Calculations on MnFe3Co3 [R3m] with MACE-MPA-0 (machine-learned potential) yield a mean atomic volume of 11.2 Å3/atom. With PBEsol, we obtain for monoclinic CaZn₃Ge₂ [C2/m, #12] a mean atomic volume of 18.2 Å3/atom. Calculations on hexagonal BaTlSb [P6₃mc, #186] with HSE06 yield a mean atomic volume of 38.9 Å3/atom. Calculations on orthorhombic samarium scandate (SmScO₃) [Pnma, #62] with PET-OMat-S (machine-learned potential) yield a mean atomic volume of 13.0 Å3/atom. Experiment gives it a volume of 12.70 Å³/atom (diffraction). With SevenNet-l3i5 (machine-learned potential), we obtain for MoFe3Si2 [P4/mmm] a mean atomic volume of 11.8 Å3/atom. With r²SCAN, we obtain for orthorhombic Cs₂NiPo₂ [Immm, #71] a mean atomic volume of 40.1 Å3/atom. With HSE06, we obtain for monoclinic ordered Hf₁.₅Ti₀.₅VTa₂C₅ [Pm, #6] a mean atomic volume of 10.9 Å3/atom. With PBEsol, we obtain for orthorhombic BaMg₅Au₂ [Immm, #71] a mean atomic volume of 24.2 Å3/atom.